[GGA-PBEsol] ordered Mg0.5Zn0.5Al2O4 (F-43m, #216): volume = 9.5 Å³/atom
[r²SCAN] TiSnTaS6, sheet, +3.6% biaxial strain in its plane: density of states within about 0.2 eV of the Fermi level = 0.215 states/eV per atom, energy relative to the unstrained cell = 25.31 meV/atom, mean in-plane stress, positive in tension = 2.900 N/m
[GGA-PBE] NaLi2Bi3S6 (C2/m, #12), +3% biaxial strain in the (010) plane: mean electron mass = 0.26 m_e
[r²SCAN] TiO2-II (Pbcn), -3% uniaxial strain along [010]: calculated smallest direct gap = 2.950 eV; vs lab value: unstrained TiO2 (anatase, I41/amd): smallest direct gap = 3.5 eV
[GGA-PBE] CuAu-ordered GaAs0.5Sb0.5 (P-4m2, #115), +1.5% uniaxial strain along [001]: energy relative to the unstrained cell = 0.894 meV/atom
[GGA-PBE] B2 TiRu (Pm-3m): energy of formation = -0.75 eV/atom; vs lab value: formation enthalpy = -154 kJ/mol (calorimetry)
[PET-OMat-S (machine-learned potential)] Cr4MoN5 (P-6m2): bulk modulus = 353 GPa
[MACE-MPA-0 (machine-learned potential)] ZrW4N5 (I4/m): lowest optical phonon at the zone centre (negative if imaginary) = -54.79 cm⁻¹
[r2SCAN+D3(BJ)] ordered In0.125Ga0.875Se (P3m1, #156): volume = 25.1 Å³/atom
[DFT-LDA] ordered In0.75Ga0.25P (R3m, #160): mean electron mass = 0.07 m_e
[GGA-PBEsol] berthierite (FeSb2S4): volume = 18.9 Å³/atom; vs lab value: volume = 21.77 Å³/atom (diffraction)
[GGA-PBEsol] Nb5Ti3N8 (P2/m, #10): volume = 10.1 Å³/atom
[TASK] Sc2GaN3 (P-3m1), -0.75% biaxial strain in the (0001) plane: calculated smallest direct gap = 2.821 eV
[rev-vdW-DF2] Zn2GeTe3 (P3m1, #156): calculated band gap = 0.72 eV
[GGA-PBE] Mg3Hg2ZnSe6 (P3m1, #156): density = 5.075 g/cm³, mean distance to the nearest neighbour = 2.593 Å, lattice constant a = 4.277 Å, lattice constant c = 20.93 Å, mean distance from the Se site to its 4 nearest neighbours = 2.620 Å
[GGA-PBEsol] NaIO2Br2 (Cmcm, #63): hole mass (harmonic mean over directions) = 1.895 m_e
[GGA-PBEsol] LaAuCdCu (F-43m, #216), at 8 GPa: density of states within about 0.2 eV of the Fermi level = 0.831 states/eV per atom, mean Fermi velocity = 4.729 10⁵ m/s
[GW (G0W0 from LDA)] rock-salt sodium bromide: calculated smallest direct gap = 6.548 eV; vs lab value: band gap = 7.5 eV (rock-salt, approximate)
[GGA-PBEsol] InTlBi2 (P3m1, #156): density = 7.821 g/cm³, mean distance to the nearest neighbour = 2.931 Å, lattice constant a = 4.793 Å, lattice constant c = 7.866 Å, mean distance from the Tl site to its 4 nearest neighbours = 2.956 Å
[HSE03] BiGaTe3, atomically thin sheet: calculated smallest direct gap = 0.931 eV
[GGA-PBEsol] Mg2Sn3O5 (R3m, #160): volume = 15.3 Å³/atom
[r²SCAN] Mg2HgZnO4 (P4mm): lowest optical phonon at the zone centre (negative if imaginary) = 47.74 cm⁻¹
[GGA-PBE] Fe2HfO4 (Fd-3m, #227): density of states within about 0.4 eV of the Fermi level = 0.562 states/eV per atom, spin polarisation near the Fermi level = -99.89 %, largest spin moment on one atom = 3.518 μB
[GGA-PBE] HfSc3N4 (Pm-3m), +3% uniaxial strain along [001], other dimensions held (remark: without LO-TO splitting): top optical phonon = 517 cm-1